With r2SCAN+D3(BJ), we obtain for InAlP₂ (space group P4̄m2) a V/N of 23 Å³ per atom.

With PBE+D3(BJ), we obtain for ScAsSe₂Te (space group R3m) an elastic constant C13 of 27.37 GPa, an elastic constant C33 of 77.66 GPa, an elastic constant C44 of 35.75 GPa and a Voigt-Reuss-Hill Poisson ratio ν_VRH of 0.223.

As measured, BP (F-43m) has a density of 2.97 g/cm³ (sphalerite, theoretical (X-ray) density) and a = 4.538 Å (zincblende, 298 K). With PBE, we obtain for zinc-blende BP (space group F-43m) a density of 2.953 g/cm^3, a mean nearest-neighbour distance of 1.969 Å, an a-axis lattice constant of 4.547 Å and a shortest interatomic distance involving B of 1.969 Å.

In the lab, Ru (P63/mmc) at ambient pressure shows a volume of 13.55 Å³/atom (diffraction). With EAM (force field), we obtain for fcc Ru (P = 4 GPa) a V/N of 14 Å³ per atom.

With PET-MAD-S 1.6 (machine-learned potential), we obtain for MnP-type WP a formation energy of -0.4 eV atom⁻¹.

With PBEsol, we obtain for Ru₂RhCo (space group Pmm2) (biaxially strained by +2% in the (001) plane) (remark: doubtful) a strain energy of 18.04 meV per atom.

With PBE, we obtain for Pb₃Ge₁₃ (space group P3m1) ([11̄00]–[0001] shear strain: +2.25%) a theoretical energy gap of 0.0 eV.

In the lab, HfZn2 (Fd-3m) shows a volume of 16.34 Å³/atom (diffraction). Calculations on cubic Laves phase HfZn₂ with PBE yield a V/N of 17 Å³ per atom.